{"compound": "GaAl2As3", "space_group": "P3m1", "method": "PET-OMat-S (machine-learned potential)", "average volume per atom [Å3/atom]": 23.6}
{"compound": "CdCo₂O₃", "space_group": "#119", "method": "GGA-PBE", "remark": "not the ground state", "spin polarisation in the vicinity of the Fermi level [%]": -83.19, "largest local magnetic moment (spin contribution) [Bohr magnetons]": 2.526}
{"compound": "α-Zn₃P₂", "space_group": "#137", "method": "GGA-PBEsol", "average volume per atom [Å3/atom]": 17.9, "measured": "volume 18.59 Å³/atom (diffraction)"}
{"compound": "LaTi₂ScO₆", "space_group": "#8", "method": "SevenNet-l3i5 (machine-learned potential)", "remark": "without LO-TO splitting", "maximum zone-center phonon frequency (no LO-TO splitting) [cm-1]": 611}
{"compound": "Na8MnP4", "space_group": "Fd-3m", "method": "GGA-PBE", "lattice parameter a [Å]": 13.36}
{"compound": "CrB-type CuZr", "system": "+3% uniaxial strain along [001]", "method": "MEAM (force field)", "remark": "doubtful: it relaxed to a cell whose proportions differ from the given one's by over 8%", "strain energy [meV/atom]": 3.847, "uniaxial normal stress (compression negative) [GPa]": 2.409}
{"compound": "ZrMoSi₄", "space_group": "#3", "method": "GGA-PBEsol", "DOS near E_F (about ±0.4 eV) [states/eV per atom]": 0.316}
{"compound": "InGa3Se3S", "space_group": "P3m1", "system": "+4.5% uniaxial strain along [1-100]", "method": "PBE+D3(BJ)", "average lateral strain [%]": -1.124}
{"compound": "WMoS₃Se", "space_group": "#156", "system": "+2% biaxial strain in the (0001) plane", "method": "PBE+D3(BJ)", "remark": "doubtful", "electron effective mass m* [m_0]": 0.61}
{"compound": "Al₄P₂AsSb", "space_group": "#25", "system": "-1% uniaxial strain along [010]", "method": "GGA-PBEsol", "average volume per atom [Å3/atom]": 22.9}
{"compound": "Nb₃AlN₄", "space_group": "#187", "method": "GGA-PBE", "enthalpy of formation [eV atom⁻¹]": -1.01}
{"compound": "tetragonal BiOCl", "space_group": "P4/nmm", "method": "MACE-MPA-0+D3(BJ) (machine-learned potential)", "lowest q = 0 optical phonon frequency ν_opt (minus sign if imaginary) [cm-1]": 68.36}
{"compound": "LaFeO3", "space_group": "Pnma", "method": "GGA-PBEsol", "magnetic moment [Bohr magnetons per atom]": 0.58, "measured": "saturation moment per atom 0.0088 μB (orthorhombic perovskite, single crystal, in a saturating field, weak ferromagnetic moment of canted antiferromagnet, bulk)"}
{"compound": "CoNi₂Si₆", "space_group": "#164", "system": "+1.5% biaxial strain in the (0001) plane, other dimensions held", "method": "revPBE", "DOS near E_F (about ±0.2 eV) [states/eV per atom]": 0.228, "strain energy [meV/atom]": 6.645, "average of the two in-plane principal stresses (tension taken as positive) [GPa]": 4.939}
{"compound": "NaAgS", "space_group": "#62", "method": "HSE06+D3(BJ)", "theoretical min. direct gap [eV]": 1.065}
{"compound": "Mn₂Sb", "space_group": "#129", "method": "GGA-PBE", "remark": "not the ground state", "magnetic moment [Bohr magnetons per atom]": 1.79, "measured": "saturation moment per atom 0.624 μB"}